At the r2SCANh level, HgCd5O6 (space group C2/m) shows a theoretical minimum direct energy gap of 0.25 eV, a density of 9.04 g cm⁻³ and a decomposition energy ΔEd (compound minus competing phases) of 41 meV per atom.

According to HSE, FeGaO4 (space group P21/c) has a theoretical minimum direct energy gap of 1.13 eV and a theoretical electronic band gap Eg with SOC included of 1.12 eV.

At the HSE level, lanthanum arsenate (space group P21/c) shows a theoretical minimum direct energy gap of 5.47 eV.

At the HSE level, CaAl2P2 (space group P63/mmc) shows a theoretical minimum direct energy gap of 2.47 eV, a density of 2.43 g cm⁻³ and a decomposition energy ΔEd (compound minus competing phases) of 17 meV per atom.

When ScVO4 (I41/amd) is measured, the optical gap is 3.49 eV (77 K, lowest band of the luminescence excitation spectrum). According to HSE, zircon-type scandium vanadate (space group I41/amd) has a theoretical minimum direct energy gap of 4.17 eV.

Experiment gives Na2TeO4 (Pbcn) a density of 4.28 g/cm³ (orthorhombic, measured density). At the HSE level, sodium tellurate (space group Pbcn) shows a theoretical minimum direct energy gap of 4.00 eV, a theoretical electronic band gap Eg with SOC included of 4.01 eV, a density of 4.32 g cm⁻³ and a decomposition energy ΔEd (compound minus competing phases) of 11 meV per atom.

According to HSE, Mg3MoO6 (space group R-3) has a theoretical minimum direct energy gap of 3.96 eV and a theoretical electronic band gap Eg with SOC included of 3.83 eV.

At the HSE level, Al7W12TcO48 (space group P1) shows a theoretical minimum direct energy gap of 1.86 eV.

At the HSE level, Zr5Ti7O24 (space group Pc) shows a theoretical minimum direct energy gap of 4.89 eV, a density of 5.09 g cm⁻³ and a decomposition energy ΔEd (compound minus competing phases) of 28 meV per atom.

Experiment gives B (Pnnm) a band gap of 2.1 eV (γ (orthorhombic)). At the HSE level, B (space group Pnnm) shows a theoretical minimum direct energy gap of 2.39 eV.

According to HSE, mercurous tungstate (space group C2/c) has a theoretical minimum direct energy gap of 2.94 eV and a theoretical electronic band gap Eg with SOC included of 2.79 eV.

In experiments on PdP2 (C2/c), the band gap is 0.65 eV. According to HSE, palladium diphosphide (space group C2/c) has a theoretical minimum direct energy gap of 1.39 eV and a theoretical electronic band gap Eg with SOC included of 0.99 eV.

According to HSE, NaGaTe2 (space group I4/mcm) has a theoretical minimum direct energy gap of 1.03 eV.

According to HSE, cadmium pyroborate (space group P-1) has a theoretical minimum direct energy gap of 4.38 eV and a theoretical electronic band gap Eg with SOC included of 4.35 eV.

According to HSE, Cu2GeO3 (space group Cc) has a theoretical minimum direct energy gap of 1.70 eV and a theoretical electronic band gap Eg with SOC included of 1.54 eV.

According to HSE, monocalcium aluminate (space group P21/m) has a theoretical minimum direct energy gap of 6.91 eV.